Within optB88-vdW, Al2 Ti2 V1 (#38) is found to have a density of states within about 0.2 eV of the Fermi energy of 0.911 states/eV per atom.
Within HSE06 hybrid DFT, LaAgNiZn (R3m) is found to have a ΔEf of -0.26 eV per atom.
Within r2SCAN meta-GGA, F6 Fe1 V1 (#148) is found to have a lowest q = 0 optical phonon frequency ν_opt (minus sign if imaginary) of 119.2 cm^-1.
C2 N1 Nb1 Ti2 (#38) was studied in PET-OMat-S (machine-learned potential), where its ΔEf equals -0.55 eV per atom.
Al1 Ga2 P3 (#119) was studied in r2SCAN meta-GGA (remark: without LO-TO splitting), where its highest phonon wavenumber at q = 0 (without LO–TO splitting) equals 454 cm^-1.
Sc3SbSe2 (Immm) (at 0.5 GPa) was studied in HSE06 hybrid DFT, where its lowest q = 0 optical phonon frequency ν_opt (minus sign if imaginary) equals 71.66 cm^-1.
Within GGA-PBEsol, ordered Sc₀.₇₅Ga₀.₂₅N (#65) is found to have a ΘD (elastic) of 777.9 K.
Within rev-vdW-DF2, As1 K1 Li1 Rb1 (#11) is found to have a ΔEf of -0.48 eV per atom.
Bi1 Ga1 O3 (#8) was studied in AK13, where its reciprocal of the direction-averaged inverse hole effective mass equals 1.333 m0.
Within HISS, Ba2 Bi1 Nb1 O6 (#148) (+2% biaxial strain in the (0001) plane, other dimensions held) is found to have a computed min. direct gap of 3.756 eV. In experiments on Ba2 Bi1 Nb1 O6 (double perovskite, R-3), the smallest direct gap is 3.24 eV (film, UV-vis transmission and reflection).
Within r2SCAN meta-GGA, C1 Ge3 Si3 Sn1 (#6) (remark: doubtful: the cell and its end members may not have kept one structure) is found to have a ΔE_mix vs. Amm2 Si₄CGe₃ and Amm2 Sn₄CGe₃ of 18.12 meV atom⁻¹.
Within r2SCAN+D3(BJ), ordered CdBe₂S₂.₅Se₀.₅ (#160) is found to have a volume per atom of 17.9 A^3/atom.
Within GGA-PBEsol, Al1 Ca1 In5 (#123) is found to have a compression modulus of 45 GPa.
Within r2SCAN-L, Au3 Mg2 Nb1 (#123) is found to have a computed E_gap of 0.00 eV.
ordered Ti₃Mo₀.₅W₀.₅Ge₂ (#12) was studied in HSE12s, where its volume per atom equals 15.3 A^3/atom.
Ba1 Cu1 Zn1 (#187) was studied in DFT-LDA, where its ΔEf equals -0.07 eV per atom.
B33 ZrAl was studied in r2SCAN meta-GGA, where its volume per atom equals 19.6 A^3/atom.
Within HSE12s, Ag3 Mg2 Y1 (#123) is found to have a density of states within about 0.2 eV of the Fermi energy of 0.414 states/eV per atom.
Within PET-OMat-S (machine-learned potential), Cd1 Co3 O4 (#160) (remark: not the ground state) is found to have a compression modulus of 114 GPa.
Cu1 Se2 Ti3 Zr3 (#189) was studied in SevenNet-0 (machine-learned potential), where its Hill shear modulus equals 18.70 GPa, its VRH-averaged elastic modulus E equals 53.02 GPa, its c11 equals 115.6 GPa, its c12 equals 96.68 GPa, its c13 equals 102.6 GPa and its c33 equals 147.5 GPa.
Within GGA-PBEsol, hafnium lead carbide (Hf₂PbC) (#194) is found to have a density of states within about 0.2 eV of the Fermi energy of 0.384 states/eV per atom.
Rb2KInBr4 (P2/m) (+2% uniaxial strain along [001]) was studied in sX-LDA, where its computed E_gap equals 3.44 eV.
Cu2 Ge1 S2 Se1 (#44) (+1% biaxial strain in the (001) plane, other dimensions held) was studied in r2SCAN meta-GGA, where its lowest q = 0 optical phonon frequency ν_opt (minus sign if imaginary) equals 68.87 cm^-1.
Ti2SiGe3 (P3m1) was studied in GGA-PBEsol, where its volume per atom equals 23.1 A^3/atom.
Ge2 La1 Pt2 Ti1 (#164) was studied in HSE06 hybrid DFT, where its density of states within about 0.2 eV of the Fermi energy equals 0.421 states/eV per atom, its Hill shear modulus equals 51.48 GPa, its VRH-averaged elastic modulus E equals 136.8 GPa, its c11 equals 260.4 GPa, its c12 equals 135.8 GPa and its c13 equals 71.84 GPa.
Ag1 Au3 Cu2 (#123) was studied in HSE06 hybrid DFT (remark: without LO-TO splitting), where its highest phonon wavenumber at q = 0 (without LO–TO splitting) equals 186 cm^-1.
indium metal (In) (#139) (+2% uniaxial strain along [001], other dimensions held) was studied in GGA-PBEsol (remark: doubtful: the k-mesh, or the interpolation on it, may be too coarse), where its elastic strain energy equals 1.686 meV atom⁻¹ and its uniaxial stress (tension positive) equals 0.910 GPa.
N3 Nb1 Ta1 Ti1 (#38) was studied in GGA-PBEsol, where its density of states within about 0.2 eV of the Fermi energy equals 0.484 states/eV per atom, its Hill shear modulus equals 210.9 GPa, its VRH-averaged elastic modulus E equals 518.2 GPa, its orientationally averaged unscreened plasma frequency equals 3.256 eV, its directionally averaged resistivity–mean free path product equals 14.96 10⁻¹⁶ Ω m² and its Hill-averaged Poisson ratio equals 0.229.
Mo2 S5 Se1 Ta1 (#156) was studied in r2SCAN meta-GGA (remark: doubtful: it includes the strain energy of another functional's geometry), where its ΔEf equals -1.01 eV per atom.
Within HSE06 hybrid DFT, Fe1 Pd1 Pt2 (#123) (+1.5% uniaxial strain along [110], other dimensions held) (remark: doubtful) is found to have a near-EF spin polarization of -35.59 %.
Within GGA-PBEsol, Ir2 Rh1 (#164) is found to have a resistivity ρ at 300 K of 4.8 micro-ohm cm.
Within DFT-LDA, α-plumbous oxide (#129) (+1.5% biaxial strain in the (110) plane) is found to have an elastic strain energy of 2.463 meV atom⁻¹ and an average in-plane stress (σxx + σyy)/2 (tensile > 0) of 1.302 GPa.